Simulation summary

Task: estimate the AM05 result for Hf3Ni4 in I4/mmm, #139.
Answer: calculated band gap 0.0 eV

Q: What does r²SCAN+rVV10 give for BaMgAuSi2 in I-4m2?
A: The calculated band gap is 0.0 eV.

Task: estimate the HSE06 result for TaRu in P4/mmm (-0.5% biaxial strain in the (100) plane).
Answer: calculated band gap 0.0 eV

Q: What does DD-r²SCANH give for GaAl6BN8 in P3m1, #156 (at the lattice parameters of InAl6BN8)?
A: The calculated band gap is 5.4 eV.

Q: What does vdW-DF-cx give for magnesium orthogermanate in I4/mmm, #139 (pressure: 16 GPa)?
A: The calculated band gap is 3.2 eV.
As measured, Mg2GeO4 (spinel, Fd-3m) has an optical gap of 5.1 eV (film, spectroscopic ellipsometry).

Q: What does evGW@r²SCAN give for Sr3WS6 in C2/m, #12?
A: The calculated band gap is 1.5 eV.

Q: What does AM05 give for ordered InAs0.5Sb0.5 in Pmn21, #31?
A: The calculated band gap is 0.0 eV.
Experimentally, InAs0.5Sb0.5 (alloy, zinc blende, F-43m) has a band gap of 0.11 eV (film, 5 K, magneto-infrared transmission).

Q: What does TPSS give for Al4NAs3 in Amm2, #38 (pressure: 8 GPa)?
A: The calculated band gap is 0.0 eV.

Task: estimate the QSGW result for ordered Ge0.5Si0.5O2 in I41md, #109 ((001)-plane biaxial strain: +3%, cell clamped out of plane).
Answer: calculated band gap 6.5 eV

Q: What does HSE06 give for chalcopyrite zinc silicon arsenide?
A: The calculated band gap is 1.8 eV.
In experiments on it, the band gap is 1.7 eV.

Q: What does HSE06+D3 give for Nb2O5 in P-1 (at 16 GPa)?
A: The calculated band gap is 3.6 eV.
Experiment gives Nb2O5 (phase not stated) at ambient pressure a band gap of 3.41 eV.

Task: estimate the r2SCAN result for Ag3Pd5 in Imm2, #44.
Answer: calculated band gap 0.0 eV